First-principles data

orthorhombic copper iodide (CuI) [Pmm2]
functional: vdW-DF-cx
E_f: -0.01 eV atom⁻¹
lab value: CuI (F-43m): formation enthalpy = -68.2 kJ/mol, or -0.353 eV/atom (298 K)

tetragonal CaMnGe (calcium manganese germanide) [P4/nmm]
functional: r2SCAN meta-GGA
maximum spin polarization of the current over all directions: 0.0 %
maximum altermagnetic spin splitting: 0.00 eV
average altermagnetic (AM) splitting of opposite-spin bands: 0.000 eV

rhombohedral Li-Ba-Bi compound Li4BaBi2 [R-3m]
functional: HSEsol
magnetization M: 0.00 Bohr magnetons per atom

monoclinic hexavanadium tridecaoxide (V6O13) [Cm]
functional: r2SCAN meta-GGA
ρ: 3.82 g/cm^3
energy above the convex hull of competing phases: 43 meV per atom
crystal binding energy relative to isolated atoms: 5.97 eV atom⁻¹
DOS at the Fermi level: 0.31 per eV per atom
lab value: V6O13 (C2/m): density = 3.91 g/cm³

cubic europium difluoride
functional: r2SCAN meta-GGA
V/N: 16.3 Å3/atom
lab value: volume = 16.23 Å³/atom (diffraction)

thortveitite-type manganese(II) pyroarsenate, double counting: following, kelvin: 600
functional: PBEsol+DMFT at 600 K, paramagnetic
E_g (DMFT, paramagnetic): 3.3 eV
largest screened local moment along one axis from paramagnetic DMFT: 4.9 μ_B
largest DMFT instantaneous local moment m_inst along the spin quantisation axis: 4.88 μ_B

rhombohedral calcium indium sulfide (CaIn2S4) [R-3m]
functional: HSE06 hybrid DFT
calculated E_g^dir: 1.53 eV
lab value: CaIn2S4 (Fd-3m): band gap = 1.98 eV

monoclinic Mn3FeAsSe3 [Cm]
functional: r2SCAN meta-GGA
ρ: 4.62 g/cm^3
energy above the convex hull of competing phases: 135 meV per atom
crystal binding energy relative to isolated atoms: 3.70 eV atom⁻¹

monoclinic (C4H8O2)(Cl2) [C2/m]
functional: r²SCAN+D4
V/N: 10.1 Å3/atom

monoclinic Na2CoO3 (sodium cobalt oxide) [C2/m]
functional: HSE06 hybrid DFT
magnetization M: 0.00 Bohr magnetons per atom

cubic KCaSb (potassium calcium antimonide) [F-43m]
functional: r²SCAN+rVV10
V/N: 38.5 Å3/atom

LiTlSr2O4 [P2/m]
functional: r2SCAN meta-GGA
V/N: 14.8 Å3/atom